{"compound": "Cu8ZnIn3", "space_group": "No. 160", "method": "r2SCAN", "V/N [Å³ per atom]": 14}
{"compound": "Pr3Co11B4", "space_group": "P6/mmm", "method": "r2SCAN", "V/N [Å³ per atom]": 12, "measured": "volume 12.41 Å³/atom (diffraction)"}
{"compound": "Ag4SeF2", "space_group": "No. 43", "method": "r2SCAN", "V/N [Å³ per atom]": 18}
{"compound": "Ag2SnBi", "space_group": "No. 123", "method": "r2SCAN", "V/N [Å³ per atom]": 23}